crystal, symmetry, case, theory, result, measured
Fe3GaSi2, P6/mmm, (10-10) surface, r2SCAN, adsorption energy of O by r2SCAN -0.70 eV, -
Heusler AlCo2Ti, -, -, r2SCAN, root-mean-square Fermi velocity 5.49 10⁵ m/s; plasma frequency along a 3.94 eV; plasma frequency along b 3.94 eV; plasma frequency along c 3.94 eV, -
tetragonal zirconium germanate (ZrGeO4), "P-42_1m, No. 113", (101) slab, r2SCAN, ionization energy 7.42 eV, -
monoclinic bismuth orthoborate (BiBO3), "P2_1/c, No. 14", -, HSE06, calculated band gap 4.43 eV, -
CuGeO3, P-1, (001) surface, r²SCAN+U+rVV10, ionization energy 7.02 eV, -
hexagonal CGa2Mo2, "P6_3/mmc, No. 194", (10-10) slab, r2SCAN, surface energy 1.59 J/m², -
cubic Hf15O32Ti, "Im-3m, No. 229", start: HSE06, G₀W₀@HSE06 with spin-orbit coupling, calculated band gap 4.12 eV, -
LiO6ScSi2 pyroxene, "C2/c, No. 15", -, an optimally tuned hybrid (PBE-based), "calculated excess of the least direct gap over the band gap, by the optimally tuned hybrid 0.13 eV; tuned share of exact exchange at short range 35.4 %; spread of the Wannier function that it's tuned on 0.90 Å²", -
orthorhombic Ba2MgP2, "Cmc2_1, No. 36", -, r²SCAN+rVV10, density 3.97 g/cm³; energy above competing phases -14 meV/atom; cohesive energy 3.88 eV/atom, -
monoclinic lanthanum tantalate, -, -, r2SCAN, electronic permittivity by r2SCAN 4.74, "electronic permittivity 4.63 (monoclinic P21/c, ceramic, 300 K, infrared reflectivity fit)"
monoclinic CuTa2Te4, "P2_1/m, No. 11", -, r²SCAN+rVV10, surface energy of the lowest termination of the easiest face 0.47 J/m²; work function of the lowest termination of the easiest face 4.92 eV, -
tetragonal Al4C2SSe, "I-4, No. 82", -, HSE06, calculated least direct gap 2.28 eV; density 3.20 g/cm³; energy above competing phases 8 meV/atom, -
tetragonal CuOSeY, "P4/nmm, No. 129", -, r2SCAN, density 6.27 g/cm³; energy above competing phases 13 meV/atom; cohesive energy 5.53 eV/atom, -
monoclinic As3Cd2SbSi2, "C2, No. 5", -, r²SCAN+rVV10, formation energy -0.12 eV per atom, -
trigonal GeLaO6Sb, "P312, No. 149", -, HSE06, formation energy -2.23 eV per atom, -
monoclinic NbTe4Zr, "C2/m, No. 12", (100) slab, r²SCAN+rVV10, surface energy 0.20 J/m², -